formula & symmetry & method & remark & result & lab value \\
\hline
Ni$_7$Si$_4$ & P$\bar{6}$m2 & MACE-MPA-0 (machine-learned potential) & - & elastic constant C44 50.85 GPa; Poisson's ratio (Hill average) 0.348 & - \\
TiNbRh$_5$Cu$_2$Al$_5$ & P4mm & SevenNet-0 (machine-learned potential) & - & elastic constant C44 37.68 GPa; highest zone-centre vibration of the computed cell 336.6 cm⁻¹; energy of mixing from Ti2Rh5Cu2Al5 and Nb2Rh5Cu2Al5 in the P4mm structure -0.904 meV/atom & - \\
LiSbTe$_2$ & P$\bar{4}$2$_1$m & SevenNet-0 (machine-learned potential) & doubtful: it relaxed to a cell whose proportions differ from the given one's by over 8% & elastic constant C44 5.72 GPa; Poisson's ratio (Hill average) 0.345; longitudinal speed of sound in a polycrystal 2.526 km/s; transverse speed of sound in a polycrystal 1.230 km/s; elastic Debye temperature 130.5 K & - \\
Ti7NbC4 & R3m & GFN1-xTB (tight binding) & - & elastic constant C44 88.85 GPa & - \\
GaAlSe$_3$ & R3c & GGA-PBEsol & - & elastic constant C44 24.68 GPa; highest zone-centre vibration of the computed cell 306.2 cm⁻¹ & - \\
HfZrGeSiO8 & I-4 & MACE-MPA-0+D3(BJ) (machine-learned potential) & - & elastic constant C44 77.89 GPa; highest zone-centre vibration of the computed cell 810.7 cm⁻¹; energy of mixing from Zr2GeSiO8 and Hf2GeSiO8 in the I-4 structure 2.021 meV/atom; Poisson's ratio (Hill average) 0.316; longitudinal speed of sound in a polycrystal 7.227 km/s; transverse speed of sound in a polycrystal 3.749 km/s & - \\
PtAuIn$_4$ & R$\bar{3}$m & MACE-MPA-0 (machine-learned potential) & - & elastic constant C44 20.70 GPa & - \\
NbP & I4$_1$md & GGA-PBEsol & doubtful & elastic constant C44 87.50 GPa; Poisson's ratio (Hill average) 0.280; longitudinal speed of sound in a polycrystal 7.186 km/s; transverse speed of sound in a polycrystal 3.970 km/s; elastic Debye temperature 527.6 K & C44 109 GPa (tetragonal non-centrosymmetric, single crystal, 77 K, ultrasound pulse-echo) \\
ordered Ga$_{0.5}$Al$_{0.375}$In$_{0.125}$Sb & R3m & SevenNet-l3i5 (machine-learned potential) & - & elastic constant C44 15.22 GPa; highest zone-centre vibration of the computed cell 271.9 cm⁻¹; energy of mixing from GaAlSb2 and GaInSb2 in the R3m structure 1.845 meV/atom; Poisson's ratio (Hill average) 0.290; Vickers hardness (empirical estimate) 2.549 GPa; longitudinal speed of sound in a polycrystal 3.413 km/s & - \\
Ga$_6$N$_5$P & P3m1 & GFN1-xTB (tight binding) & - & elastic constant C44 33.26 GPa; Poisson's ratio (Hill average) 0.290; Vickers hardness (empirical estimate) 6.287 GPa & - \\
ordered Na$_{0.5}$Li$_{1.5}$SbNbO$_6$ & R3 & MACE-MPA-0 (machine-learned potential) & - & elastic constant C44 96.74 GPa; highest zone-centre vibration of the computed cell 830.4 cm⁻¹ & - \\
In$_2$CS & R3m & GGA-PBE & - & elastic constant C44 19.79 GPa & - \\
ordered In$_{0.8}$Al$_{0.2}$As & R3m & GGA-PBE & doubtful & elastic constant C44 23.84 GPa; Poisson's ratio (Hill average) 0.283; Vickers hardness (empirical estimate) 3.926 GPa; longitudinal speed of sound in a polycrystal 4.130 km/s; transverse speed of sound in a polycrystal 2.271 km/s; elastic Debye temperature 247.2 K & - \\
Hf4ZrCN4 & R3m & MACE-MPA-0 (machine-learned potential) & - & elastic constant C44 162.2 GPa; Poisson's ratio (Hill average) 0.265 & - \\
MgAl$_2$TiN$_4$ & P$\bar{6}$m2 & GGA-PBEsol & - & elastic constant C44 127.0 GPa; highest zone-centre vibration of the computed cell 764.3 cm⁻¹; Poisson's ratio (Hill average) 0.305; longitudinal speed of sound in a polycrystal 9.228 km/s; transverse speed of sound in a polycrystal 4.888 km/s; elastic Debye temperature 735.6 K & - \\
RuNiSi & P$\bar{6}$2m & PET-OMat-S (machine-learned potential) & - & elastic constant C44 106.0 GPa; Poisson's ratio (Hill average) 0.361; longitudinal speed of sound in a polycrystal 5.968 km/s; transverse speed of sound in a polycrystal 2.781 km/s; elastic Debye temperature 401.6 K & - \\
InAl3O6 & R3 & MACE-MPA-0 (machine-learned potential) & - & elastic constant C44 98.90 GPa & - \\
ordered InSe$_{0.5}$S$_{0.5}$ & P$\bar{3}$m1 & SevenNet-0+D3(BJ) (machine-learned potential) & - & elastic constant C44 8.10 GPa & - \\
Co$_3$PtSi$_4$ & R3 & PET-OMat-S (machine-learned potential) & - & elastic constant C44 70.89 GPa; Poisson's ratio (Hill average) 0.337 & - \\
Sn2GeSi & R3m & MACE-MPA-0 (machine-learned potential) & - & elastic constant C44 15.40 GPa; Poisson's ratio (Hill average) 0.354; Vickers hardness (empirical estimate) 2.373 GPa; longitudinal speed of sound in a polycrystal 3.743 km/s; transverse speed of sound in a polycrystal 1.779 km/s; elastic Debye temperature 195.6 K & - \\
α-quartz GeO$_2$ & P3$_1$21 & MACE-MPA-0 (machine-learned potential) & - & elastic constant C44 32.00 GPa; Poisson's ratio (Hill average) 0.239; longitudinal speed of sound in a polycrystal 4.342 km/s; transverse speed of sound in a polycrystal 2.544 km/s; elastic Debye temperature 345.5 K & C44 37 GPa (single crystal, Brillouin scattering), longitudinal speed of sound 4.1 km/s (α-quartz, polycrystal), transverse speed of sound 2.55 km/s (α-quartz, polycrystal); GeO2 (amorphous, vitreous): Poisson's ratio 0.197 (298 K); GeO2 (tetragonal, P42/mnm): Debye temperature 870 K \\
ScBSe$_3$ & I$\bar{4}$m2 & PET-MAD-S 1.6 (machine-learned potential) & - & elastic constant C44 27.06 GPa; Poisson's ratio (Hill average) 0.268; longitudinal speed of sound in a polycrystal 5.380 km/s; transverse speed of sound in a polycrystal 3.028 km/s; elastic Debye temperature 365.6 K & - \\
YLuSc2O6 & R3 & MACE-MPA-0 (machine-learned potential) & - & elastic constant C44 76.84 GPa; Poisson's ratio (Hill average) 0.291; longitudinal speed of sound in a polycrystal 6.720 km/s; transverse speed of sound in a polycrystal 3.648 km/s; elastic Debye temperature 514.1 K & - \\
AgInTe$_2$ & I$\bar{4}$2d & LDA & - & elastic constant C44 21.80 GPa; Poisson's ratio (Hill average) 0.358; longitudinal speed of sound in a polycrystal 3.376 km/s; transverse speed of sound in a polycrystal 1.588 km/s; elastic Debye temperature 167.6 K & longitudinal speed of sound 3.159 km/s (diamond-like, ceramic, ultrasonic resonance interference), transverse speed of sound 1.504 km/s (polycrystal, 295 K, ultrasonic pulse-echo), Debye temperature 155.9 K (extrapolated to 0 K) \\
bulk Janus 3R-MoSeS & - & GFN1-xTB (tight binding) & doubtful: it relaxed to a cell whose proportions differ from the given one's by over 8% & elastic constant C44 11.76 GPa; energy of mixing from MoS2 and MoSe2 in the R3m structure -9.864 meV/atom & - \\
Sc$_2$AlN$_3$ & I4/mmm & GGA-PBE & - & elastic constant C44 178.0 GPa & - \\
BiSi$_2$TaO$_8$ & I$\bar{4}$m2 & MACE-MPA-0 (machine-learned potential) & - & elastic constant C44 56.84 GPa & - \\
CaZrS3 & R32 & GGA-PBE & - & elastic constant C44 29.75 GPa & - \\
CdTiPAs & R3m & PET-OMat-S (machine-learned potential) & - & elastic constant C44 6.03 GPa & - \\
Ta$_5$NbN$_6$ & P$\bar{6}$2m & PET-MAD-S 1.6 (machine-learned potential) & - & elastic constant C44 187.2 GPa; Poisson's ratio (Hill average) 0.234; longitudinal speed of sound in a polycrystal 6.280 km/s; transverse speed of sound in a polycrystal 3.703 km/s; elastic Debye temperature 542.2 K & - \\
AgCuSn & I4/mmm & PET-MAD-S 1.6 (machine-learned potential) & - & elastic constant C44 6.18 GPa; Poisson's ratio (Hill average) 0.413; longitudinal speed of sound in a polycrystal 3.344 km/s; transverse speed of sound in a polycrystal 1.285 km/s; elastic Debye temperature 164.2 K & - \\
Y$_3$Sc$_4$N$_7$ & R3m & MACE-MPA-0 (machine-learned potential) & - & elastic constant C44 142.5 GPa; Poisson's ratio (Hill average) 0.192 & - \\